According to LDA, InLiO (P4/mmm) has a lowest zone-center optical phonon frequency (negative if imaginary) of 80.69 cm-1.
At the PBE+D3(BJ) level, B3InN4 (Pmm2) shows a mean atomic volume of 11.4 Å^3/atom.
At the PBE0@PBE level, ordered ZnSe0.5Te0.5 (R3m) (+1% [0001] uniaxial strain) shows a calculated min. direct gap of 2.063 eV. In experiments on unstrained ZnSe0.5Te0.5 (alloy, F-43m), the band gap is 2.12 eV.
At the HSE06 level, ordered Hg0.6Zn0.2Cd0.2Se0.2Te0.8 (Cm) shows a calculated min. direct gap of 0.369 eV.
According to PET-OMat-S (machine-learned potential), MoNb2O8Ti (Cm) (remark: not the ground state) has a lowest zone-center optical phonon frequency (negative if imaginary) of -123.9 cm-1.
At the PBE level, CoPd2Si6 (I4/mmm) shows a N(E) within ~0.2 eV of EF of 0.247 states/eV per atom, a Voigt–Reuss–Hill shear modulus of 38.17 GPa, a Young's modulus E in the Hill approximation of 104.7 GPa, an elastic stiffness c11 of 210.2 GPa, an elastic stiffness c12 of 71.33 GPa and an elastic stiffness c13 of 121.2 GPa.
At the LDA level, platinum(IV) selenide (Pa-3) shows a formation enthalpy of -0.26 eV per atom.
According to PBE+U, Co3F7Na (C2/c) has a formation enthalpy of -2.42 eV per atom.
According to PBE+D3, Sb (P63/mmc) (remark: doubtful) has a N(E) within ~0.2 eV of EF of 0.454 states/eV per atom and an energy relative to the Pm-3m phase of 117.9 meV per atom.
At the PBE level, Br5CoCs3 (I4/mcm) ((001) biaxial strain, ε = +1%) shows a maximum spin magnetic moment on a single atom of 2.373 Bohr magnetons, a ΔE vs. the undeformed cell of 0.325 meV per atom and an average in-plane stress (tensile positive) of 0.117 GPa.
According to PBEsol, ordered Ga0.5Al0.5N (P3m1) ((11-20) biaxial strain, ε = -1%) has a ΔE vs. the undeformed cell of 2.783 meV per atom and an average in-plane stress (tensile positive) of -3.976 GPa.
At the PBE level, Br4Tl2Zn (P21) shows a mean atomic volume of 36.4 Å^3/atom.
At the r²SCAN level, SrAl2ZrO6 (P4/mmm) shows a CBM effective mass of 0.65 m_0.
According to PET-OMat-S (machine-learned potential), zinc-blende beryllium monosulfide has a Voigt–Reuss–Hill shear modulus of 64.97 GPa, a Young's modulus E in the Hill approximation of 158.1 GPa, an elastic stiffness c11 of 155.8 GPa, an elastic stiffness c12 of 61.44 GPa, an elastic stiffness c44 of 80.50 GPa and a ν_VRH of 0.216.
At the PBE level, LiNa2S3 (Amm2) ((001) biaxial strain, ε = -1%) shows a CBM effective mass of 0.33 m_0.
At the SevenNet-0+D3(BJ) (machine-learned potential) level, ordered CuIn0.5Al0.5O2 (P2/m) shows a bulk modulus B of 148 GPa.
According to LDA, elemental iron (I4/mmm) ((001) biaxial strain, ε = +2%) has a N(E) within ~0.4 eV of EF of 1.536 states/eV per atom and a maximum spin magnetic moment on a single atom of 1.288 Bohr magnetons. As measured, unstrained Fe (γ (fcc), Fm-3m) has an ordered moment of 0.7 μB (for Fe, approximate, metastable γ-Fe at low temperature).
At the r²SCAN level, HgY (Pm-3m) ((001) biaxial strain, ε = -1%) shows a N(E) within ~0.2 eV of EF of 0.763 states/eV per atom, an average Fermi velocity of 4.764 10⁵ m/s, a ΔE vs. the undeformed cell of 1.555 meV per atom and an average in-plane stress (tensile positive) of -0.890 GPa.
According to LDA, a free-standing 2D crystal of AgBiClP (+2% in-plane biaxial strain) (remark: without LO-TO splitting) has an ω_max(Γ) of 296 cm-1.
At the r²SCAN level, AlGaIn2OS5 (Cm) (-2.4% [010] uniaxial strain) shows a mean atomic volume of 19.0 Å^3/atom.
At the PBE level, FeCo2Si (Fm-3m) (+1% biaxial strain in the (001) plane, other dimensions held) shows an average Fermi velocity of 3.055 10⁵ m/s and a maximum spin magnetic moment on a single atom of 2.874 Bohr magnetons. Measurements on unstrained FeCo2Si (L2_1 full Heusler, Fm-3m) find an ordered moment of 2.6 μB (for Fe, 300 K, XMCD at L2).
At the PET-OMAD-S (machine-learned potential) level, zirconium(IV) oxide (P42/nmc) (+3.6% equibiaxial strain in (001), other strain components zero) shows a lowest zone-center optical phonon frequency (negative if imaginary) of -27.72 cm-1.
According to PET-OMat-S (machine-learned potential), MoSb2 (Pnnm) ((001) biaxial strain, ε = -0.8%) has a ΔE vs. the undeformed cell of 1.467 meV per atom and an average in-plane stress (tensile positive) of -1.169 GPa.
According to MACE-MPA-0+D3(BJ) (machine-learned potential), cotunnite HfO2 (Pnma) (-1% biaxial strain in the (010) plane) has a ΔE vs. the undeformed cell of 3.143 meV per atom and an average in-plane stress (tensile positive) of -5.140 GPa.
According to r²SCAN, PbTh (R-3m) (remark: doubtful) has a N(E) within ~0.2 eV of EF of 0.754 states/eV per atom.
According to PBEsol, K4GaTaCl12 (R-3m) (remark: doubtful) has a c-axis length of 35.00 Å.
According to rev-vdW-DF2, ordered ZrW0.5Mo0.5N2 (Cm) (remark: doubtful: the average over energy may be far from the value at the Fermi level itself, and can even change the other way) has a N(E) within ~0.2 eV of EF of 0.307 states/eV per atom.
According to PBE, ordered Ba1.5Sr1.5GeS (P-4m2) has a formation enthalpy of -0.85 eV per atom.
According to PBE, MgO3Zn2 (P21/m) has a ρ of 5.633 g/cm3, an average nearest-neighbour interatomic distance of 2.134 Å, an a of 5.265 Å, a lattice constant b of 3.049 Å, a c-axis length of 7.458 Å and a lattice angle β of the conventional cell of 90.01 degrees.
At the r²SCAN level, ordered Zr0.5Ti0.5Sn (Pmn21) ((010) biaxial strain, ε = -2.25%) shows a longest Zr–X distance (X = first-shell neighbor) of 3.253 Å and an ε⊥ (normal to the (010) plane) of 3.154 %.
At the r²SCAN level, Ag2LaMg (Fm-3m) shows a mean atomic volume of 23.6 Å^3/atom.
According to PBE, S2WZr (Pmm2) (-2% [010] uniaxial strain) has an a of 3.321 Å, a lattice constant b of 3.310 Å, a c-axis length of 5.788 Å, a ρ of 8.853 g/cm3, an average nearest-neighbour interatomic distance of 2.520 Å and a shortest S–X distance (X in the first shell) of 2.486 Å.